Computed values

cubic intermetallic ScPtAgAl (F-43m), using the ScPtCuAl cell parameters
functional: PBEsol
stiffness matrix element C44: 78.42 GPa
Poisson's ratio (Hill): 0.389
longitudinal acoustic velocity (polycrystalline average): 5.069 km s⁻¹
polycrystalline transverse sound velocity: 2.164 km s⁻¹
Debye temperature (elastic): 294.4 K

full-Heusler HfNi2Sn
functional: PBEsol
stiffness matrix element C44: 82.36 GPa
Poisson's ratio (Hill): 0.357
longitudinal acoustic velocity (polycrystalline average): 4.591 km s⁻¹
polycrystalline transverse sound velocity: 2.166 km s⁻¹
Debye temperature (elastic): 294.9 K
measured: Debye temperature 280 K (Heusler)

VRu2Zn (Fm-3m)
functional: HSE06
stiffness matrix element C44: 131.0 GPa
Poisson's ratio (Hill): 0.323
longitudinal acoustic velocity (polycrystalline average): 6.265 km s⁻¹
polycrystalline transverse sound velocity: 3.207 km s⁻¹
Debye temperature (elastic): 453.4 K

trigonal CaTiAs2O8 (P-3)
functional: MACE-MPA-0 (machine-learned potential)
remark: doubtful
stiffness matrix element C44: 39.82 GPa
Poisson's ratio (Hill): 0.291
longitudinal acoustic velocity (polycrystalline average): 6.122 km s⁻¹
polycrystalline transverse sound velocity: 3.324 km s⁻¹
Debye temperature (elastic): 457.2 K

YPtPdIn (P63mc)
functional: MACE-MPA-0 (machine-learned potential)
stiffness matrix element C44: 35.14 GPa
Poisson's ratio (Hill): 0.334
longitudinal acoustic velocity (polycrystalline average): 3.917 km s⁻¹
polycrystalline transverse sound velocity: 1.954 km s⁻¹
Debye temperature (elastic): 237.2 K

tetragonal intermetallic Co2Ag (I4/mmm)
functional: EAM (force field)
stiffness matrix element C44: 78.10 GPa
Poisson's ratio (Hill): 0.348
longitudinal acoustic velocity (polycrystalline average): 4.849 km s⁻¹
polycrystalline transverse sound velocity: 2.340 km s⁻¹
Debye temperature (elastic): 330.2 K

Sc5Ga2C3 (R-3m)
functional: MACE-MPA-0 (machine-learned potential)
stiffness matrix element C44: 52.09 GPa
Poisson's ratio (Hill): 0.231
longitudinal acoustic velocity (polycrystalline average): 6.042 km s⁻¹
polycrystalline transverse sound velocity: 3.576 km s⁻¹
Debye temperature (elastic): 466.2 K

hexagonal intermetallic Pd2Cd (P63/mmc)
functional: PET-MAD-S 1.6 (machine-learned potential)
stiffness matrix element C44: 9.24 GPa
Poisson's ratio (Hill): 0.409

tetragonal intermetallic Nb8Ru3Cu5 (P4mm)
functional: MACE-MPA-0 (machine-learned potential)
stiffness matrix element C44: 56.82 GPa
Poisson's ratio (Hill): 0.412
longitudinal acoustic velocity (polycrystalline average): 4.649 km s⁻¹
polycrystalline transverse sound velocity: 1.798 km s⁻¹
Debye temperature (elastic): 243.0 K

K5AuP2 (R-3m)
functional: MACE-MPA-0 (machine-learned potential)
stiffness matrix element C44: 4.61 GPa
Poisson's ratio (Hill): 0.326
longitudinal acoustic velocity (polycrystalline average): 3.227 km s⁻¹
polycrystalline transverse sound velocity: 1.640 km s⁻¹
Debye temperature (elastic): 175.9 K

L12 ScIr3, pressure: 2 GPa
functional: HISS+SOC
stiffness matrix element C44: 205.6 GPa
Poisson's ratio (Hill): 0.281
longitudinal acoustic velocity (polycrystalline average): 5.276 km s⁻¹
polycrystalline transverse sound velocity: 2.914 km s⁻¹
Debye temperature (elastic): 394.7 K

tetragonal intermetallic Ir5Pd (P4/mmm), using the Pt5Pd cell parameters
functional: PET-OMat-S (machine-learned potential)
stiffness matrix element C44: 125.4 GPa
Poisson's ratio (Hill): 0.254
longitudinal acoustic velocity (polycrystalline average): 4.439 km s⁻¹
polycrystalline transverse sound velocity: 2.548 km s⁻¹
Debye temperature (elastic): 337.6 K

tetragonal intermetallic TiMnFe2 (P4/mmm)
functional: MACE-MPA-0 (machine-learned potential)
stiffness matrix element C44: 96.07 GPa
Poisson's ratio (Hill): 0.299
longitudinal acoustic velocity (polycrystalline average): 6.000 km s⁻¹
polycrystalline transverse sound velocity: 3.215 km s⁻¹
Debye temperature (elastic): 461.0 K

rhombohedral intermetallic Y4CuZnGa2 (R-3m)
functional: PET-OMat-S (machine-learned potential)
stiffness matrix element C44: 30.52 GPa
Poisson's ratio (Hill): 0.271
longitudinal acoustic velocity (polycrystalline average): 4.361 km s⁻¹
polycrystalline transverse sound velocity: 2.443 km s⁻¹
Debye temperature (elastic): 286.9 K

AuPd4 (I4/mmm)
functional: PET-MAD-S 1.6 (machine-learned potential)
stiffness matrix element C44: 59.84 GPa
Poisson's ratio (Hill): 0.386
longitudinal acoustic velocity (polycrystalline average): 4.000 km s⁻¹
polycrystalline transverse sound velocity: 1.724 km s⁻¹
Debye temperature (elastic): 232.7 K

rhombohedral BaZrO3 (BZO) (R-3)
functional: rigid-ion Morse (force field)
stiffness matrix element C44: 40.58 GPa
Poisson's ratio (Hill): 0.326
longitudinal acoustic velocity (polycrystalline average): 5.419 km s⁻¹
polycrystalline transverse sound velocity: 2.756 km s⁻¹
Debye temperature (elastic): 358.6 K
measured: BaZrO3 (Pm-3m): Poisson's ratio 0.237 (polycrystal, 96% dense, 298 K), Debye temperature 544 K (from elastic constants, ultrasonic pulse echo)

tetragonal intermetallic Co2AuSn (P4/mmm)
functional: MACE-MPA-0 (machine-learned potential)
stiffness matrix element C44: 83.77 GPa
Poisson's ratio (Hill): 0.346
longitudinal acoustic velocity (polycrystalline average): 3.959 km s⁻¹
polycrystalline transverse sound velocity: 1.922 km s⁻¹
Debye temperature (elastic): 262.4 K

tetragonal cobalt platinum palladium silicide (Co2PtPdSi2) (P-4m2)
functional: PET-OMat-S (machine-learned potential)
stiffness matrix element C44: 41.16 GPa
Poisson's ratio (Hill): 0.348
longitudinal acoustic velocity (polycrystalline average): 5.223 km s⁻¹
polycrystalline transverse sound velocity: 2.519 km s⁻¹
Debye temperature (elastic): 350.2 K

Cr3Pt (Pm-3m)
functional: r²SCAN
stiffness matrix element C44: 185.6 GPa
Poisson's ratio (Hill): 0.301
longitudinal acoustic velocity (polycrystalline average): 6.239 km s⁻¹
polycrystalline transverse sound velocity: 3.328 km s⁻¹
Debye temperature (elastic): 478.6 K

Nb3MoRu2 (P4/mmm)
functional: GAM
stiffness matrix element C44: 106.1 GPa
Poisson's ratio (Hill): 0.304
longitudinal acoustic velocity (polycrystalline average): 6.021 km s⁻¹
polycrystalline transverse sound velocity: 3.193 km s⁻¹
Debye temperature (elastic): 419.4 K

tetragonal intermetallic Mo4Ru5Al (P4/mmm)
functional: PET-OMat-S (machine-learned potential)
stiffness matrix element C44: 139.3 GPa
Poisson's ratio (Hill): 0.320
longitudinal acoustic velocity (polycrystalline average): 6.108 km s⁻¹
polycrystalline transverse sound velocity: 3.140 km s⁻¹
Debye temperature (elastic): 428.7 K

HgInGa4S8 (P-42m)
functional: PET-MAD-S 1.6 (machine-learned potential)
remark: doubtful: it relaxed to a cell whose proportions differ from the given one's by over 8%
stiffness matrix element C44: 21.54 GPa
Poisson's ratio (Hill): 0.289
longitudinal acoustic velocity (polycrystalline average): 4.040 km s⁻¹
polycrystalline transverse sound velocity: 2.201 km s⁻¹
Debye temperature (elastic): 257.6 K

tetragonal ruthenium aluminum boride (RuAl2B2) (P4/mbm)
functional: SevenNet-0 (machine-learned potential)
stiffness matrix element C44: 74.49 GPa
Poisson's ratio (Hill): 0.320
longitudinal acoustic velocity (polycrystalline average): 7.728 km s⁻¹
polycrystalline transverse sound velocity: 3.977 km s⁻¹
Debye temperature (elastic): 609.4 K

tetragonal tantalum cobalt silicide (TaCo4Si5) (P4/mmm)
functional: PET-OMat-S (machine-learned potential)
stiffness matrix element C44: 67.42 GPa
Poisson's ratio (Hill): 0.419
longitudinal acoustic velocity (polycrystalline average): 5.545 km s⁻¹
polycrystalline transverse sound velocity: 2.070 km s⁻¹
Debye temperature (elastic): 307.9 K

cubic intermetallic ScCoCuSn (F-43m)
functional: r²SCAN
stiffness matrix element C44: 74.83 GPa
Poisson's ratio (Hill): 0.329
longitudinal acoustic velocity (polycrystalline average): 5.119 km s⁻¹
polycrystalline transverse sound velocity: 2.583 km s⁻¹
Debye temperature (elastic): 347.0 K

Y3Ag2Al7 (R-3m)
functional: PET-MAD-S 1.6 (machine-learned potential)
stiffness matrix element C44: 51.09 GPa
Poisson's ratio (Hill): 0.242
longitudinal acoustic velocity (polycrystalline average): 5.507 km s⁻¹
polycrystalline transverse sound velocity: 3.213 km s⁻¹
Debye temperature (elastic): 394.8 K

tetragonal Co9B2Ge4 (I-42m)
functional: SevenNet-0 (machine-learned potential)
stiffness matrix element C44: 40.46 GPa
Poisson's ratio (Hill): 0.372
longitudinal acoustic velocity (polycrystalline average): 5.470 km s⁻¹
polycrystalline transverse sound velocity: 2.470 km s⁻¹
Debye temperature (elastic): 374.8 K

Sr2ScRuO6 (P4/mmm)
functional: SevenNet-0 (machine-learned potential)
stiffness matrix element C44: 51.21 GPa
Poisson's ratio (Hill): 0.297
longitudinal acoustic velocity (polycrystalline average): 6.336 km s⁻¹
polycrystalline transverse sound velocity: 3.405 km s⁻¹
Debye temperature (elastic): 479.2 K

Ba3Ga2O6 (I4/mmm)
functional: SevenNet-l3i5+D3(BJ) (machine-learned potential)
stiffness matrix element C44: 41.81 GPa
Poisson's ratio (Hill): 0.301
longitudinal acoustic velocity (polycrystalline average): 5.069 km s⁻¹
polycrystalline transverse sound velocity: 2.705 km s⁻¹
Debye temperature (elastic): 358.8 K

tetragonal intermetallic CdCu8 (I4/mmm)
functional: SevenNet-l3i5 (machine-learned potential)
stiffness matrix element C44: 51.63 GPa
Poisson's ratio (Hill): 0.396
longitudinal acoustic velocity (polycrystalline average): 4.538 km s⁻¹
polycrystalline transverse sound velocity: 1.885 km s⁻¹
Debye temperature (elastic): 270.9 K

tetragonal intermetallic TiRu2Pt (P4/mmm)
functional: PET-OMat-S (machine-learned potential)
stiffness matrix element C44: 164.2 GPa
Poisson's ratio (Hill): 0.281
longitudinal acoustic velocity (polycrystalline average): 5.612 km s⁻¹
polycrystalline transverse sound velocity: 3.099 km s⁻¹
Debye temperature (elastic): 421.3 K

FeCoNi5 (R3m)
functional: EAM (force field)
stiffness matrix element C44: 62.28 GPa
Poisson's ratio (Hill): 0.312
longitudinal acoustic velocity (polycrystalline average): 5.491 km s⁻¹
polycrystalline transverse sound velocity: 2.870 km s⁻¹
Debye temperature (elastic): 429.5 K